Calculated properties

DyPo (space group R-3m)
functional: PBEsol
formation enthalpy: -1.2 eV atom⁻¹

Ti₃S₂Te₄ (space group P3m1)
functional: RPA@r2SCAN
formation enthalpy: -1.0 eV atom⁻¹

Cd₆SnSiNF (space group F4̄3m)
functional: vdW-DF3-opt1
volume per atom: 20 Å3/atom

Hf₂N₂Se (space group P6₃/mmc), +1.6% biaxial strain in the (0001) plane
functional: PBEsol
CBM effective mass: 0.44 m_0

In4AlP2Sb3 (space group C2)
functional: PET-OMAD-S (machine-learned potential)
lowest q = 0 optical phonon frequency ν_opt (minus sign if imaginary): 49.51 1/cm

palladium monosilicide (space group Pm3̄m), at 3 GPa
functional: HSE12
calculated energy gap: 0.0 eV
measured: PdSi (B31, Pnma) at ambient pressure: band gap 0 eV (a metal, no gap)

ordered Ge₀.₄Si₀.₆ (space group Imma), -2% biaxial strain in the (010) plane
functional: r2SCAN
E_strain: 11.27 meV/atom
average in-plane stress (σ_xx + σ_yy)/2 (tensile > 0): -4.269 GPa

ordered Mg₀.₅Zn₀.₅Pt₃ (space group Fm3̄m), -0.8% biaxial strain in the (111) plane
functional: HISS
calculated energy gap: 0.0 eV

C₁₈H₁₀Cl₂P₂O₄ (space group P2₁/c)
functional: rVV10
formation enthalpy: -0.2 eV atom⁻¹

Cr2B3 (space group Cmcm)
functional: optB86b-vdW
formation enthalpy: -0.4 eV atom⁻¹

Cu₂CdSnO₄ (space group C2)
functional: rev-vdW-DF2+SOC
largest single-site spin moment (m_max): 0.418 μB
highest atom-resolved orbital moment m_L in absolute value: 0.078 μB

C15H15N3O2 (space group P-1), at 3 GPa
functional: rVV10
volume per atom: 8 Å3/atom
measured: C15H15N3O2 (P-1) at ambient pressure: volume 9.46 Å³/atom (120 K, diffraction)

manganese(II) hexafluorotitanate (space group R3̄)
functional: PBEsol
Voigt–Reuss–Hill shear modulus: 19.32 GPa
Hill-averaged Young's modulus: 37.19 GPa
elastic stiffness c11: 34.88 GPa
elastic stiffness c12: -16.63 GPa
elastic stiffness c13: 9.18 GPa
elastic stiffness c33: 52.12 GPa

VGaF₃ (space group Pm3̄m), -2% biaxial strain in the (001) plane
functional: SevenNet-0 (machine-learned potential)
E_strain: 4.081 meV/atom
average in-plane stress (σ_xx + σ_yy)/2 (tensile > 0): -2.251 GPa

PbCd₃S₄ (space group Pm)
functional: HSE06
shortest S–neighbor distance in the first coordination shell: 2.535 Å
longest S–neighbour distance in the first coordination sphere: 2.906 Å

purple plague (AuAl₂) (space group Fm3̄m), -2% biaxial strain in the (111) plane
functional: EAM (force field)
E_strain: -9.985 meV/atom
average in-plane stress (σ_xx + σ_yy)/2 (tensile > 0): 2.703 GPa

C₆H₆S₆ (space group P2₁/c), +2.4% uniaxial strain along [010], other dimensions held
functional: r2SCANh
remark: doubtful: a control may not isolate what it is meant to, or may not be quite as described
calculated energy gap: 3.4 eV

HfS3 (space group P21/m), -0.5% uniaxial strain along [010]
functional: rev-vdW-DF2
volume per atom: 20 Å3/atom

CuCoF₄ (space group Immm)
functional: PBEsol
formation enthalpy: -1.6 eV atom⁻¹

SrCr₂O₅ (space group P2₁/m)
functional: HISS
volume per atom: 13 Å3/atom

FePt6Hg (space group P4/mmm)
functional: rSCAN
calculated energy gap: 0.0 eV

FePd3Ni4 (space group Immm)
functional: LDA
total magnetic moment per atom: 0.8 μB/atom

Ta₂WSiC₄ (space group P3m1)
functional: r2SCAN
DOS near E_F (about ±0.2 eV): 0.456 states/eV per atom

NbAg3 (space group P4/nmm), -0.5% uniaxial strain along [001]
functional: r2SCAN
average lateral strain: 0.155 %